DFT results

r2SCAN+D3(BJ) predicts that a neutral Li vacancy in LiO (space group P42/mnm) (32-atom cell) has a theoretical widest gap near the Fermi level of 3.479 eV and a theoretical gap between filled and empty levels of 0.090 eV. As measured, undoped LiO (P63/mmc) has an optical gap of 3.0 eV (powder, 295 K, UV/Vis diffuse reflectance).

HSE06 gives monoclinic Ni7 Zn3 (space group C2/m) (remark: doubtful: it includes the strain energy of another functional's geometry) an energy of formation of -0.1 eV/atom.

LDA predicts that a two-dimensional (2D) nanosheet of trigonal Hf1 Se6 Sn2 (space group P3̄1m) (2 layers) has an electron affinity of 6.0 eV.

PBEsol predicts that Ta2Mo3Fe (space group R-3m) has a density of states within about 0.4 eV of the Fermi level of 1.083 states/eV per atom, a spin polarisation near the Fermi level of 5.03 % and a largest spin moment on one atom of 1.598 μB.

LDA gives a substitutional silver impurity at the cadmium site (Ag_Cd) in chalcopyrite CdSnAs₂ (1 in 8) a theoretical gap between filled and empty levels of 0.000 eV.

SCAN+rVV10 predicts that orthorhombic Ag2 Au2 Pd4 Pt1 (space group Immm) has a density of states within about 0.4 eV of the Fermi level of 0.742 states/eV per atom.

r2SCAN predicts that a substitutional gallium impurity at the gold site (Ga_Au) in monoclinic Au1 Ge2 Zr1 (space group C2/m) (1 in 8) has a substitution energy of -0.6 eV.

HISS gives the (010) surface of monoclinic Ag2 Cr2 S6 Sb1 (space group C2/m) (16.1 Å film) a theoretical band gap of 0.8 eV.